When a 2D slab of AlN is calculated with PBE0@PBE, the calculated smallest direct gap is 5.620 eV.
We ran GW (G0W0@PBE) on O3SiZn (#155) and found that its calculated smallest direct gap is 5.988 eV.
When scheelite-type KTcO4 (I41/a) (at 3 GPa) is calculated with GGA-PBE, the calculated smallest direct gap is 3.311 eV.
When O6TeW (#127) is calculated with r²SCAN, the calculated smallest direct gap is 1.103 eV.
We ran LDA on a 2D slab of MoTe4W and found that its calculated smallest direct gap is 1.206 eV.
We ran GW (G0W0@PBE) on BiLuO3 (P3m1) (remark: doubtful) and found that its calculated smallest direct gap is 2.449 eV.
As measured, unstrained OsSbS (P21/c) has a band gap of 1.2 eV (powder, 300 K, handbook value). We ran HSE on OsSbS (P21/c) (on the lattice of FeSbS) and found that its calculated smallest direct gap is 2.358 eV.
When PbTe (Fm-3m) is measured, the smallest direct gap is 0.32 eV (rocksalt, 300 K). When B1 PbTe is calculated with B3LYP, the calculated smallest direct gap is 1.754 eV.
We ran PBEsol+U on BaCaO6TiZr (#216) and found that its calculated smallest direct gap is 2.639 eV.
We ran WC on Ba2O6SnTi (#225) and found that its calculated smallest direct gap is 2.715 eV.
When AlIn2N3 (#156) is calculated with GW (G0W0@PBE), the calculated smallest direct gap is 0.814 eV.
When a sheet of InGa5Te6 (-2.4% biaxial strain in its plane) is calculated with r2SCAN+D3(BJ), the calculated smallest direct gap is 1.698 eV.